LiTlCl2 [Cmcm], in the LiTlBr2 lattice
functional: DD-r²SCANH
calculated band gap: 5.88 eV

cubic Hf3N4 [I-43d]
functional: evGW0@r²SCAN
calculated band gap: 1.53 eV
lab value: band gap = 1.8 eV (at an unstated temperature, by x-ray absorption and emission)

GeTiN2O [I4mm], in the HfTiN2O lattice
functional: AM05
calculated band gap: 0.00 eV

CsRb2ReO4 [I-4], (001) biaxial strain, ε = +1.6%
functional: hybrid DFT (HSE06)
calculated band gap: 3.32 eV

rhombohedral LaAlO3 [R-3c], -3% biaxial strain in the (0001) plane
functional: hybrid DFT (HSE06)
calculated band gap: 4.90 eV
lab value: unstrained LaAlO3 (R-3c): band gap = 5.6 eV (single crystal, optical measurement)

Hf4RhPd [P4/mmm]
functional: DFT (LDA)
calculated band gap: 0.00 eV

Sc4IrZn3 [P4/mmm]
functional: hybrid DFT (HSE06)
calculated band gap: 0.00 eV

ZnSnTeO6 [P312]
functional: hybrid DFT (HSE06)
calculated band gap: 3.24 eV